Computed values

| Formula | Symmetry | Case | Method | Mean atomic volume [A^3/atom] | experiment |
|---|---|---|---|---|---|
| ruthenium cobalt nickel germanide (RuCoNiGe6) | C2, #5 | - | PBE | 16.2 | - |
| wurtzite AlSb | P63mc | - | PBEsol | 29.1 | AlSb (F-43m): volume 28.86 Å³/atom (diffraction) |
| WMoSTe3 | P3m1, #156 | +2% uniaxial strain along [11-20] | rev-vdW-DF2 | 23.6 | - |
| GeSiO4 | P63 | - | LDA+U | 15.5 | - |
| CoNiSi4 | P4/mmm | - | LDA | 12.4 | - |
| Sn2Ge2SeS | P4mm, #99 | - | LDA | 21.3 | - |
| Fe-Co-Pd-Ni compound FeCoPdNi | Pmmm, #47 | - | PBEsol | 11.8 | - |
| scandium gallium bismuth oxide (Sc2GaBiO6) | Cm, #8 | - | LDA | 11.5 | - |
| magnesium zinc oxide (Mg2ZnO3) | P3m1, #156 | -0.8% biaxial strain in the (0001) plane | PET-OMat-S (machine-learned potential) | 12.2 | - |
| cadmium zinc telluride (CdZnTe2) | P-4m2, #115 | +2.4% biaxial strain in the (110) plane | r2SCAN | 32.3 | - |
| La-Pb compound La5Pb3 | P63/mcm, #193 | -1.2% biaxial strain in the (0001) plane | PBE | 35.1 | - |
| lithium barium gallium phosphide (LiBaGaP2) | I-4m2, #119 | -2% uniaxial strain along [001] | PBEsol | 20.4 | - |